Calculated properties

compound & space group & case & functional & remark & result & measured \\
\hline
Rh-Cu-Al compound RhCu$_2$Al$_3$ & Fmm2 & - & GGA-PBEsol & - & N(E) within ~0.2 eV of E$_F$ 0.382 states/eV per atom & - \\
Pb$_3$C$_2$Ge & I-4m2 & - & revPBE & - & N(E) within ~0.2 eV of E$_F$ 0.249 states/eV per atom & - \\
Ba$_2$CrMnO$_6$ (barium chromium manganese oxide) & P-3m1 & under biaxial strain of +2% in the (0001) plane & PW91 & - & N(E) within ~0.2 eV of E$_F$ 0.494 states/eV per atom; spin polarization ratio near the Fermi energy 78.93 %; largest atomic spin magnetic moment 2.178 μB & - \\
hcp Ru & P63/mmc & - & GGA-PBEsol & - & N(E) within ~0.2 eV of E$_F$ 0.791 states/eV per atom; ⟨v$_F$⟩ 6.595 10⁵ m/s & - \\
ScMnCo & Imma & - & GGA-PBEsol & not the ground state & N(E) within ~0.2 eV of E$_F$ 0.934 states/eV per atom; spin polarization ratio near the Fermi energy 7.22 %; largest atomic spin magnetic moment 0.868 μB & - \\
HfZrB$_2$ (hafnium zirconium boride) & Pmc2$_1$ & - & GGA-PBE & - & N(E) within ~0.2 eV of E$_F$ 0.541 states/eV per atom & - \\
Ti-Ta-Al compound TiTaAl$_6$ & C2/m & under biaxial strain of +2% in the (001) plane & GGA-PBEsol & - & N(E) within ~0.2 eV of E$_F$ 0.298 states/eV per atom; ΔE vs. the undeformed cell 9.377 meV per atom; average in-plane stress (tensile positive) 4.793 GPa & - \\
tantalum diselenide & R3m & with the lattice vectors of TaS$_2$ & PBE+D3(BJ) & - & N(E) within ~0.2 eV of E$_F$ 0.732 states/eV per atom; ⟨v$_F$⟩ 2.995 10⁵ m/s; direction-averaged ω$_p$ 3.190 eV; basal-plane Drude plasma energy ħω_p 3.778 eV; unscreened plasma frequency along c 1.409 eV; ρ × λ (directional average) 15.04 10⁻¹⁶ Ω m² & TaSe2 (P63/mmc): plasma energy 0.746 eV (along c, from the spectral weight below 2,000 cm⁻¹, by infrared reflectivity, on a single crystal); unstrained TaSe2 (P63/mmc): plasma energy 0.746 eV (single crystal, along c, polarised reflectivity) \\
ZrMoN2 & P-3m1 & +3% biaxial strain in the (11-20) plane & GGA-PBE & - & N(E) within ~0.2 eV of E$_F$ 0.317 states/eV per atom; ΔE vs. the undeformed cell 35.43 meV per atom; average in-plane stress (tensile positive) 16.83 GPa & - \\
Sr$_2$TiRuO$_6$ (strontium titanium ruthenium oxide) & I4/m & - & GGA-PBE & - & N(E) within ~0.2 eV of E$_F$ 0.588 states/eV per atom & - \\
rock-salt InAs & Fm-3m & -1.6% uniaxial strain along [110] & GGA-PBEsol & - & N(E) within ~0.2 eV of E$_F$ 0.551 states/eV per atom; ⟨v$_F$⟩ 8.503 10⁵ m/s; ΔE vs. the undeformed cell 1.437 meV per atom; σ (uniaxial, tension positive) -1.227 GPa & - \\
Co4Fe4CO & Pmmm & - & GGA-PBEsol & - & N(E) within ~0.2 eV of E$_F$ 0.720 states/eV per atom; spin polarization ratio near the Fermi energy -40.83 %; largest atomic spin magnetic moment 2.998 μB & - \\
PdPtGeSi & Pmn21 & - & r2SCAN meta-GGA & - & N(E) within ~0.2 eV of E$_F$ 0.249 states/eV per atom & - \\
Fe-Co-Ni compound Fe$_2$Co$_3$Ni$_3$ & P-4m2 & under biaxial strain of -0.8% in the (001) plane & GGA-PBEsol & - & N(E) within ~0.2 eV of E$_F$ 0.756 states/eV per atom; spin polarization ratio near the Fermi energy -59.09 %; largest atomic spin magnetic moment 2.704 μB; ΔE vs. the undeformed cell 1.513 meV per atom; average in-plane stress (tensile positive) -2.272 GPa & - \\
HfMoPb$_2$S$_4$ (hafnium molybdenum lead sulfide) & P-6m2 & uniaxial strain ε = +3% along [1-100] & optB88-vdW & - & N(E) within ~0.2 eV of E$_F$ 0.635 states/eV per atom; ΔE vs. the undeformed cell 6.681 meV per atom; σ (uniaxial, tension positive) 2.921 GPa & - \\
HfZr$_4$N$_5$ (hafnium zirconium nitride) & R-3m & under biaxial strain of +2% in the (0001) plane & DFT-LDA & - & N(E) within ~0.2 eV of E$_F$ 0.337 states/eV per atom & - \\